{"formula": "VTa5", "sg": "P4/mmm", "xc": "OFR2", "cell volume per atom [Å³ per atom]": 17.1}
{"formula": "epsilon-tricobalt nitride", "case": "-0.75% uniaxial deformation along [0001]", "xc": "DFT (PBEsol)", "cell volume per atom [Å³ per atom]": 9.2}
{"formula": "Lu2YLa3Se3S3", "sg": "Cm", "xc": "DFT (PBEsol)", "cell volume per atom [Å³ per atom]": 23.1}
{"formula": "Cs3TeO4F", "sg": "P-43m", "case": "-1.5% biaxial strain in the (111) plane", "xc": "DFT (PBEsol)", "cell volume per atom [Å³ per atom]": 25.2}
{"formula": "Cr5Al4Si", "sg": "P4/mmm", "xc": "DFT (r2SCAN)", "cell volume per atom [Å³ per atom]": 13.5}
{"formula": "InMnCo2", "sg": "Fm-3m", "xc": "hybrid DFT (HSE06)", "remark": "doubtful", "cell volume per atom [Å³ per atom]": 15.5}
{"formula": "Y6Pd2LiZn3", "sg": "I4mm", "xc": "DFT (r2SCAN)", "cell volume per atom [Å³ per atom]": 22.5}
{"formula": "Mn2AlB2 MAB phase", "sg": "Cmmm", "xc": "DFT (PBEsol)", "cell volume per atom [Å³ per atom]": 8.8, "experiment": "volume = 9.35 Å³/atom (diffraction)"}
{"formula": "ordered Ga0.5Al0.5As0.5Sb0.5", "sg": "R3m", "xc": "DFT (r2SCAN)", "cell volume per atom [Å³ per atom]": 25.9}
{"formula": "SbGa3Se4S2", "sg": "Cm", "xc": "hybrid DFT (HSE06)", "cell volume per atom [Å³ per atom]": 27.0}
{"formula": "InRhTi4", "sg": "P4/mmm", "xc": "hybrid DFT (HSE06)", "remark": "doubtful: it relaxed to a cell whose proportions differ from the given one's by over 8%", "cell volume per atom [Å³ per atom]": 16.9}
{"formula": "HfSc2Te4", "sg": "Cmmm", "xc": "DFT (r2SCAN)", "cell volume per atom [Å³ per atom]": 28.1}